Computed values

hcp nickel, (10-10) facet, 8.6 Å thick layer; DFT (PBE); magnetization M 0.67 μ_B/atom
1T-vanadium ditelluride (P-3m1), atomically thin sheet, layer count 2; vdW-DF-C09; electron work function 4.79 eV; vs lab value: VTe2 (P-3m1): work function = 4.7 eV (film, 1 layer, (001) face, 300 K, synchrotron photoemission)
hcp gold (P63/mmc), (10-10) facet, 10.1 Å thick layer; DFT (r2SCAN); electron work function 5.27 eV; vs lab value: Au (Fm-3m): work function = 5.2 eV (clean surface, UPS)
NiAs-type platinum monobismuthide, (11-20) facet, 4.4 Å thick layer; DFT (r2SCAN); calculated bandgap 0.00 eV; vs lab value: bulk PtBi (B8_1, P63/mmc): band gap = 0 eV (a metal, no gap)
θ-Al2Cu (I4/mcm), (100) facet, 5.9 Å thick layer; DFT (LDA); average DOS within approximately ±0.2 eV of the Fermi level 0.397 states/eV per atom
Fe3Ni2, (0001)-oriented film, roughly 8 Å in thickness, a {111} face of the cubic parent, outermost iron substituted with ruthenium; WC; magnetization M 1.75 μ_B/atom
ordered Si0.5Ge0.5 (Cm), neutral Li interstitial (Li_i), biaxially strained by -2% in the (11-20) plane ({110} in cubic notation), cell of 32 atoms, germanium-rich conditions; WC (remark: doubtful: it includes the strain energy of another functional's geometry); E_form 0.13 eV
W2B (ditungsten boride) (I4/mcm), (101) facet, 9.0 Å thick layer; DFT (PBEsol); average nearest-neighbor distance ⟨dNN⟩ 2.313 Å; film thickness measured between the outermost atomic centers 7.400 Å; shortest interatomic contact 2.280 Å
CoAg2Cu (Ama2); SevenNet-l3i5 (machine-learned potential); lowest zone-centre optic mode frequency (negative when imaginary) -59.95 cm^-1
orthorhombic yttrium chromite, (100) facet, 5.5 Å thick layer; DFT (PBEsol) (remark: not the ground state); electron affinity (EA) 3.41 eV
Pb4SnS4Se (I4mm), (100) facet, 6.4 Å thick layer; DFT (PBE); average nearest-neighbor distance ⟨dNN⟩ 2.669 Å; film thickness measured between the outermost atomic centers 4.295 Å; shortest interatomic contact 2.434 Å
ordered Sn0.5Ge0.5 (P21/m); DFT (r2SCAN); calculated bandgap 0.00 eV